{"formula": "CoAg", "sg": "P-6m2", "xc": "WC", "density of states within about 0.2 eV of the Fermi energy [states/eV per atom]": 1.091, "average v_F [10⁵ m/s]": 3.130, "spin polarization near the Fermi level [%]": -72.04, "largest atomic spin magnetic moment [μ_B]": 1.797}
{"formula": "LaAlZrO₅", "sg": "Amm2, orthorhombic", "case": "pressure: 6 GPa", "xc": "r2SCAN meta-GGA", "CBM effective mass [m0]": 0.65}
{"formula": "SnReS₄", "sg": "P6̄m2, hexagonal", "xc": "rVV10", "theoretical energy band gap [eV]": 0.00}
{"formula": "Sn₂SSe₃", "case": "2D form", "xc": "DFT (PBEsol)", "remark": "doubtful", "electron affinity χ [eV]": 5.23}
{"formula": "Sn₂HfSiO₈", "sg": "R3m, rhombohedral", "xc": "DFT (PBEsol)", "orientationally averaged effective hole mass (harmonic average) [m0]": 3.163}
{"formula": "NiAs-type SnCu", "sg": "P6₃/mmc, hexagonal", "xc": "r2SCAN meta-GGA", "remark": "without LO-TO splitting", "highest phonon wavenumber at q = 0 (without LO–TO splitting) [cm-1]": 231}
{"formula": "MnRhGe", "sg": "Ima2, orthorhombic", "xc": "DFT (PBE)", "formation enthalpy [eV per atom]": -0.35}
{"formula": "CdCuSb", "sg": "F-43m", "case": "on the lattice of MgCuSb", "xc": "DFT (PBEsol)", "density of states within about 0.2 eV of the Fermi energy [states/eV per atom]": 0.307, "average v_F [10⁵ m/s]": 8.701}
{"formula": "CuAu-ordered Ga₂AsSb", "xc": "PBE+D3(BJ)", "mean atomic volume [Å³/atom]": 26.1}
{"formula": "HfZr₂Fe", "sg": "P4/mmm, tetragonal", "xc": "PET-OMat-S (machine-learned potential)", "G_Hill [GPa]": 34.10, "E_Hill [GPa]": 92.27, "stiffness matrix element C11 [GPa]": 192.8, "stiffness matrix element C12 [GPa]": 58.41, "stiffness matrix element C13 [GPa]": 67.40, "stiffness matrix element C33 [GPa]": 169.1}
{"formula": "Ge₂SbScTe₅", "sg": "P3m1, trigonal", "xc": "PET-OMAD-S (machine-learned potential)", "remark": "doubtful: it includes the strain energy of another functional's geometry", "formation enthalpy [eV per atom]": -0.40}
{"formula": "InScO₃", "sg": "R32, rhombohedral", "xc": "MACE-MPA-0+D3(BJ) (machine-learned potential)", "bulk modulus K [GPa]": 166}
{"formula": "Hf₃SnO₈", "sg": "Pmm2, orthorhombic", "xc": "DFT (PBE)", "mean atomic volume [Å³/atom]": 11.4}
{"formula": "SrZrO3", "sg": "R3m", "xc": "GW (G0W0@PBE)", "theoretical energy band gap [eV]": 5.03}
{"formula": "TaAsO", "sg": "C2/m, monoclinic", "xc": "SevenNet-l3i5 (machine-learned potential)", "bulk modulus K [GPa]": 81}
{"formula": "Bi₂O₃", "sg": "Fd3̄m, cubic", "case": "under biaxial strain of +0.5% in the (111) plane", "xc": "r2SCAN+D3(BJ)", "unit-cell parameter a [angstrom]": 11.21, "density [g/cm3]": 8.790, "⟨d_NN⟩ [angstrom]": 2.116, "smallest first-neighbour distance of oxygen [angstrom]": 2.116, "distance from oxygen to the furthest atom in its first coordination sphere [angstrom]": 2.117, "out-of-plane strain normal to (111) [%]": -0.324, "measured": "unstrained Bi2O3 (α, P21/c): density = 9.2 g/cm³ (directly measured density)"}
{"formula": "SrPbTa₂O₆", "sg": "Fm3̄m, cubic", "xc": "DFT (PBEsol)", "density of states within about 0.4 eV of the Fermi energy [states/eV per atom]": 0.323}
{"formula": "Ba3NiNb2O9", "sg": "P-3m1", "xc": "PBE+U", "largest atomic spin magnetic moment [μ_B]": 1.800, "measured": "ordered moment = 1.81 μB (for Ni, 2 K, neutron powder diffraction)"}
{"formula": "Sn2Mo2S7Se", "sg": "P3m1", "xc": "PBE+D3(BJ)", "unit-cell parameter a [angstrom]": 3.368, "c [angstrom]": 24.13, "density [g/cm3]": 5.132, "⟨d_NN⟩ [angstrom]": 2.515}
{"formula": "MgCd₂Co₃O₆", "sg": "P3m1, trigonal", "xc": "DFT (PBE)", "net magnetic moment μ [μB/atom]": 0.76}
{"formula": "In5BSbPAs4", "sg": "Pm", "xc": "PET-OMat-S (machine-learned potential)", "wavenumber of the lowest-lying optical phonon at the Brillouin zone centre (negative if imaginary) [cm-1]": -248.6}
{"formula": "fluorite-type CoSi₂", "sg": "Fm3̄m, cubic", "case": "under biaxial strain of -0.75% in the (111) plane", "xc": "GFN1-xTB (tight binding)", "remark": "without LO-TO splitting", "highest phonon wavenumber at q = 0 (without LO–TO splitting) [cm-1]": 343}
{"formula": "InGa₄Sb₅", "sg": "R3m, rhombohedral", "case": "-0.5% uniaxial strain parallel to [0001]", "xc": "DFT (PBEsol)", "unit-cell parameter a [angstrom]": 4.388, "c [angstrom]": 53.40, "density [g/cm3]": 5.608, "⟨d_NN⟩ [angstrom]": 2.655, "smallest first-neighbour distance of gallium [angstrom]": 2.635, "distance from gallium to the furthest atom in its first coordination sphere [angstrom]": 2.669}
{"formula": "ZrSiS", "sg": "P4/nmm", "case": "-0.8% uniaxial strain along [100]", "xc": "DFT (PBE)", "c [angstrom]": 8.193, "density [g/cm3]": 4.902, "⟨d_NN⟩ [angstrom]": 2.608, "smallest first-neighbour distance of silicon [angstrom]": 2.502, "distance from silicon to the furthest atom in its first coordination sphere [angstrom]": 2.820, "strain averaged over the two transverse directions [%]": 0.211, "measured": "unstrained ZrSiS (tetragonal PbFCl type, P4/nmm): a = 3.545, c = 8.058 Å (single crystal, 293 K, single-crystal X-ray diffraction); unstrained ZrSiS (tetragonal, P4/nmm): density = 4.91 g/cm³ (directly measured density)"}
{"formula": "InGaN₂", "sg": "P3m1, trigonal", "xc": "HSE06 hybrid DFT", "theoretical energy band gap [eV]": 1.43, "measured": "In0.5Ga0.5N (alloy, wurtzite, P63mc): band gap = 1.75 eV (film, 295 K, optical absorption)"}
{"formula": "Rb₅LiS₆", "sg": "Amm2, orthorhombic", "xc": "HSE06@PBE", "theoretical lowest direct band-gap energy E_dir [eV]": 2.622}
{"formula": "Cd₂SeTe", "sg": "R3̄m, rhombohedral", "xc": "r2SCAN meta-GGA", "density of states within about 0.2 eV of the Fermi energy [states/eV per atom]": 0.244, "average v_F [10⁵ m/s]": 4.031}
{"formula": "BaHfO₂S", "sg": "P4/mmm, tetragonal", "case": "pressure: 3 GPa", "xc": "GW (G0W0@PBEsol)", "theoretical lowest direct band-gap energy E_dir [eV]": 3.646}
{"formula": "CuIn₂SnO₆", "sg": "P6̄m2, hexagonal", "case": "under biaxial strain of -1% in the (0001) plane", "xc": "DFT (PBEsol)", "density of states within about 0.2 eV of the Fermi energy [states/eV per atom]": 0.265, "spin polarization near the Fermi level [%]": 63.03, "largest atomic spin magnetic moment [μ_B]": 0.552, "energy relative to the unstrained structure [meV atom⁻¹]": 2.182, "mean in-plane stress σ_∥ (positive = tensile) [GPa]": -2.471}
{"formula": "GaAlO₃", "sg": "Cm, monoclinic", "xc": "SCAN", "remark": "doubtful: it includes the strain energy of another functional's geometry", "formation enthalpy [eV per atom]": -2.74}
{"formula": "beta-K₂Hg₃Ge₂S₈", "case": "applied [001]–[010] shear of +1.12%", "xc": "PBE0@PBE", "theoretical energy band gap [eV]": 3.15, "measured": "unstrained K2Hg3Ge2S8 (C2): optical gap = 2.7 eV (at an unstated temperature)"}
{"formula": "Al₃NAs₂", "sg": "I4̄m2, tetragonal", "xc": "DFT (PBEsol)", "theoretical lowest direct band-gap energy E_dir [eV]": 0.225}